According to r2SCAN+SOC, AsAuPb (P2₁3) has a volume of 24 Å³ per atom.
At the BEEF-vdW level, C₆H₁₅N₃O₇ (P2₁) (under 1 GPa) shows a volume of 9 Å³ per atom. Experiment gives C6H15N3O7 (P21) at ambient pressure a volume of 8.63 Å³/atom (98 K, diffraction).
According to DFT-LDA, Cu2GeTe3 (Imm2) has a volume of 26 Å³ per atom.
At the DFT (PBEsol) level, Cu₂GeTe₄Zn (Ama2) shows a volume of 27 Å³ per atom.
According to EAM (force field), Ag₂Al₆MoNi (Amm2) (under 6 GPa) (remark: doubtful: it relaxed to a cell whose proportions differ from the given one's by over 8%) has a volume of 16 Å³ per atom.
According to r2SCAN meta-GGA, RhNi4 (I4/mmm) (-2% biaxial strain in the (001) plane) has a volume of 11 Å³ per atom.
According to HSE06+D3, monoclinic benzene (C₆H₆) (under 1 GPa) has a volume of 9 Å³ per atom. Measurements on C6H6 (P21/c) at ambient pressure find a volume of 8.51 Å³/atom (296 K, diffraction).
At the r2SCAN meta-GGA level, Al₃Co₃MoTa (Pmm2) (remark: doubtful) shows a volume of 14 Å³ per atom.